First-principles data

Q: What does DFT-r2SCAN give for CoRuSi$_{2}$ (No. 123)?
A: The density of states within about 0.2 eV of the Fermi level is 0.426 states/eV per atom and the mean Fermi velocity is 4.004 10⁵ m/s.

Task: estimate the PBE+D3(BJ) result for a 2D sheet of Bi$_{2}$Sb$_{4}$Se$_{6}$Te$_{3}$.
Answer: electron affinity 4.81 eV

Task: estimate the DFT-r2SCAN result for a 2D sheet of La$_{2}$GeBr$_{2}$ (+2.4% in-plane biaxial strain).
Answer: electron affinity 4.04 eV

Task: estimate the GW (G0W0 from PBE) result for CsNbF$_{6}$ (No. 148).
Answer: calculated band gap 9.61 eV

Q: What does DFT-r2SCAN give for Ti$_{6}$VSiC$_{4}$ (No. 187)?
A: The density of states within about 0.4 eV of the Fermi level is 0.424 states/eV per atom, the spin polarisation near the Fermi level is 14.26 % and the largest spin moment on one atom is 1.611 μB.

Task: estimate the WC result for HfNb2N3 (P4/mmm) (at 6 GPa).
Answer: density of states within about 0.4 eV of the Fermi level 0.438 states/eV per atom

Task: estimate the DFT-PBE result for cubic Ag$_{2}$O (remark: without LO-TO splitting).
Answer: top optical phonon 514 cm-1
Experimentally, it has a highest zone-centre phonon of 540 cm⁻¹ (powder, 300 K, far-infrared absorption).

Task: estimate the DFT-PBEsol result for ordered PbTe$_{0.5}$S$_{0.5}$ (No. 123).
Answer: lattice constant a 4.389 Å, lattice constant c 6.210 Å, density 7.971 g/cm³ and mean distance to the nearest neighbour 3.103 Å